Na2Zn2S3 (P21/c) by PET-OMAD-S (machine-learned potential) => volume 21 Å³/atom
AuCu3-type LaPd3 (111) surface, film thickness 4.9 Å by DFT (r2SCAN) => surface energy 1.1 J/m2
NaSnP (Cmc21), Si at the P position, at a (10-10) biaxial strain of +1% (ordered structure's axes), site fraction 1/8 by SCAN => computed widest gap near the Fermi level 0.564 eV, computed gap between filled and empty levels 0.000 eV [observed: undoped NaSnP (P63mc): optical gap = 0.95 eV (from a Tauc plot for an indirect gap, at an unstated temperature, by diffuse reflectance)]
ZrMoN2 (P-6m2), neutral Zr vacancy, 36-atom cell by DFT (PBEsol) => density of states within about 0.4 eV of the Fermi level 0.292 states/eV per atom
Zr2Ti2NbN5 (Immm), (010) surface, 4.4 Å film by DFT (PBE) => work function 2.5 eV
TiTaNbMo3 (010) surface (Cmm2), film thickness 4.5 Å by DFT (LDA) => mean distance to the nearest neighbour 2.562 Å, distance between the film's outermost nuclei 2.248 Å, shortest distance between two atoms 2.437 Å
TiNiGe2 (100) surface (Pmn21), film thickness 5.8 Å by DFT (PBEsol) => mean distance to the nearest neighbour 2.477 Å, distance between the film's outermost nuclei 4.312 Å, shortest distance between two atoms 2.343 Å
Rb2SbBr6 (111) surface (Fm-3m), film thickness 12.3 Å by DFT (PBEsol) => computed band gap 0.0 eV
V2H (I41/amd) by DFT (PBE) => density of states within about 0.4 eV of the Fermi level 0.691 states/eV per atom
Hf5ZrC6 (C2/m), neutral C vacancy (next to 4 Hf and 2 Zr), vs. pure elements, 24 atoms/cell by DFT (PBEsol) => formation energy 1.5 eV
HfNbC2 (P4/mmm), neutral antisite Nb on the Hf sublattice, vs. pure elements, 32 atoms/cell by DFT (PBEsol) => formation energy 0.7 eV
cubic perovskite CsCdF3 (Pm-3m), Hg substituting for Cd, 1 in 8 by hybrid DFT (HSE06) => computed widest gap near the Fermi level 4.471 eV, computed gap between filled and empty levels 4.471 eV
Al4PAs2Sb (R3m) by DFT (PBEsol) => volume 24 Å³/atom
TiSi (010) surface (Cmmm), film thickness 8.3 Å by PW91 => computed band gap 0.0 eV [observed: bulk TiSi (Pnma): band gap = 0 eV (metallic, no gap)]
Ti3InN4 (Pm-3m), O at the N position (next to 6 Ti), 1 of 16 replaced by MACE-MPA-0 (machine-learned potential) => substitution energy -1.9 eV
GeSi11 (P3m1), neutral Si vacancy (site 1 of 11), periodic cell with 48 atoms by DFT (PBE) => mean outward shift of the defect site's first shell of neighbours 0.417 Å, largest shift of a host atom 0.677 Å
SnSiO4 (Pmn21) by rigid-ion Morse (force field) => volume 10 Å³/atom
ZnAl (R-3m), neutral antisite Al on the Zn sublattice, 50-atom supercell, Zn-rich conditions by DFT (LDA) => formation energy 0.0 eV
ScAl3O6 (P-3m1) by DFT (PBE) => lattice constant a 3.144 Å, lattice constant c 11.71 Å, density 3.676 g/cm³, mean distance to the nearest neighbour 1.913 Å, shortest distance between two atoms 1.815 Å
4H-SnSe2, 2D sheet, 1L by DFT (LDA) => electron affinity 5.6 eV [observed: SnSe2 (P-3m1): electron affinity = 5.18 eV (n-type)]
AlP (Imm2), Ge at the P position, +0.8% biaxial strain in the (110) plane, 1/16 doping by WC (remark: doubtful: it includes the strain energy of another functional's geometry) => substitution energy 2.4 eV
Y2O3 (0001) surface (R-3c), film thickness 7.6 Å by HSE06@PBE => ionization potential 5.2 eV
wurtzite CdS (10-10) surface (P63mc), film thickness 10.7 Å by hybrid DFT (HSE06) => electron affinity 4.1 eV [observed: CdS (P63mc): electron affinity = 4.5 eV (n-type)]
Co2ZrSi2 (I4/mmm), (100) surface, 3.7 Å film by DFT (PBEsol) => density of states within about 0.2 eV of the Fermi level 0.906 states/eV per atom
In4P3As (Amm2), neutral As vacancy, vs. pure elements, 32 atoms/cell by DFT (PBE) (remark: doubtful: it includes the strain energy of another functional's geometry) => formation energy 2.0 eV
HfNCl, 2D sheet by hybrid DFT (HSE06) => electron affinity 4.0 eV
SnGeSe4 (I-4), Al at the Sn position, x_Al = 12.5% by DFT (PBE) (remark: doubtful) => net spin moment of the cell 0.001 μB, largest spin moment on one atom 0.000 μB
BiSbTe3 (C2/m) by GLLB-SC => computed band gap 0.6 eV
Mo3B2 (P4/mbm), C substituting for B, 1 in 12 by DFT (r2SCAN) => lattice constant a 5.996 Å, lattice constant c 3.148 Å, mean distance from the doped site to its nearest neighbour 1.885 Å, change in volume per atom -0.422 %
Sn2S3Se (Cm) by PBE+D3 (remark: doubtful) => electron effective mass 0.36 m_e
Sb4SeTe5 (C2/m), sheet, 1 layer by HSEsol => ionization potential 5.2 eV
Ti6AlSiC4 (P-6m2), neutral Al vacancy, periodic cell with 48 atoms by DFT (r2SCAN) => mean outward shift of the defect site's first shell of neighbours 0.005 Å, largest shift of a host atom 0.060 Å